{"formula": "Ca3N2", "sg": "P-3m1", "xc": "DFT (PBEsol)", "theoretical Eg (direct) [eV]": 2.119, "lab value": "Ca3N2 (α, anti-bixbyite, Ia-3): band gap 1.55 eV"}
{"formula": "Rb2VCl3F", "sg": "Immm", "xc": "r²SCAN+D3(BJ)", "remark": "not the ground state", "direction-averaged hole mass mh (harmonic mean) [m_0]": 2.526, "max. atomic spin moment ms [μB]": 2.397}
{"formula": "MgZnSiO4", "sg": "Imma", "xc": "r2SCAN meta-GGA", "remark": "without LO-TO splitting", "highest Γ-point phonon frequency [cm⁻¹]": 789}
{"formula": "CrMn2Ni", "sg": "P4/mmm", "case": "+1.5% uniaxial strain along [100], other dimensions held", "xc": "DFT (PBEsol)", "remark": "doubtful", "magnetization M [Bohr magnetons per atom]": 1.06}
{"formula": "Sr3Ga3Ge2SbO14", "sg": "P321", "xc": "evGW@r²SCAN", "theoretical energy band gap [eV]": 6.24}
{"formula": "AgAlTe2", "sg": "Pmn2_1", "case": "-1.6% biaxial strain in the (100) plane", "xc": "r2SCAN meta-GGA", "mean atomic volume [Å3/atom]": 30.6, "lab value": "unstrained AgAlTe2 (I-42d): volume 29.31 Å³/atom (diffraction)"}
{"formula": "Ba3Sc2ZrO9", "sg": "P-3m1", "xc": "rMS-RPBEl", "remark": "doubtful: it includes the strain energy of another functional's geometry", "formation energy per atom [eV per atom]": -2.84}
{"formula": "Be3Zn3S5Se", "sg": "P3m1", "case": "+2% biaxial strain in the (0001) plane", "xc": "PET-MAD-S 1.6 (machine-learned potential)", "energy relative to the unstrained structure [meV/atom]": 7.189, "average in-plane normal stress (+ tensile, − compressive) [GPa]": 3.204}
{"formula": "Ba2OsH6", "sg": "Fm-3m", "xc": "r2SCAN meta-GGA", "mean clamped-ion dielectric constant": 4.150, "direction-averaged n(0)": 2.037, "birefringence n∥ − n⊥ relative to the optic axis": 0.000}
{"formula": "Pb3In2O5Se", "sg": "P4/mmm", "xc": "HSE06 hybrid DFT", "mean atomic volume [Å3/atom]": 17.2}
{"formula": "MgLaCuP2", "sg": "P3m1", "case": "-2.4% biaxial strain in the (11-20) plane", "xc": "DFT (PBEsol)", "mean atomic volume [Å3/atom]": 19.4}
{"formula": "YSH", "sg": "P63/mmc", "xc": "r2SCAN meta-GGA", "remark": "without LO-TO splitting", "highest Γ-point phonon frequency [cm⁻¹]": 1193}
{"formula": "monoclinic AlNbO4", "sg": "C2/m", "xc": "revPBE0", "theoretical Eg (direct) [eV]": 6.143}
{"formula": "Au2In", "sg": "Cmc2_1", "xc": "PET-OMat-S (machine-learned potential)", "remark": "doubtful: it relaxed to a cell whose proportions differ from the given one's by over 8%", "lowest optical phonon frequency at Γ (imaginary shown as negative) [cm⁻¹]": 20.69}
{"formula": "Hf3TaCN3", "sg": "Pm-3m", "xc": "SOGGA", "remark": "without LO-TO splitting", "highest Γ-point phonon frequency [cm⁻¹]": 613}
{"formula": "NbPd2Cu", "sg": "P4/mmm", "xc": "WC", "remark": "doubtful: a missing or small moment may come from starting with too little spin, or none", "magnetization M [Bohr magnetons per atom]": 0.00}
{"formula": "MgHgO2", "sg": "R-3m", "case": "at 8 GPa", "xc": "optB88-vdW", "mean atomic volume [Å3/atom]": 12.8}
{"formula": "CPb3", "sg": "P3m1", "xc": "r2SCAN meta-GGA", "mean atomic volume [Å3/atom]": 27.0}
{"formula": "FeSi", "sg": "Pm-3m", "case": "at 9 GPa", "xc": "AM05", "mean atomic volume [Å3/atom]": 9.8}
{"formula": "LiMgP", "sg": "R-3m", "xc": "r²SCAN+D3(BJ)", "average electron effective mass [m_0]": 0.32}
{"formula": "ZrVRu2", "sg": "P4/mmm", "xc": "DFT (PBEsol)", "electronic DOS in a window of about ±0.4 eV centered on the Fermi energy [states/eV per atom]": 1.217, "spin polarisation in the vicinity of the Fermi level [%]": 29.42, "highest zone-center phonon frequency of the computed cell [cm⁻¹]": 284.7, "max. atomic spin moment ms [μB]": 0.604, "energy relative to the composition-weighted average of VRu and ZrRu in their Pm-3m forms [meV/atom]": 109.6}
{"formula": "WAlS4", "sg": "C2/m", "xc": "HSE06 hybrid DFT", "mean atomic volume [Å3/atom]": 19.0}
{"formula": "Tl3AsSe3", "sg": "R3m", "case": "at 1 GPa", "xc": "r2SCAN meta-GGA", "remark": "without LO-TO splitting", "highest Γ-point phonon frequency [cm⁻¹]": 245}
{"formula": "Hf2Mo3VC6", "sg": "P3m1", "case": "on the lattice of Hf2Ta3VC6", "xc": "r²SCAN+SOC", "electronic DOS in a window of about ±0.4 eV centered on the Fermi energy [states/eV per atom]": 0.457}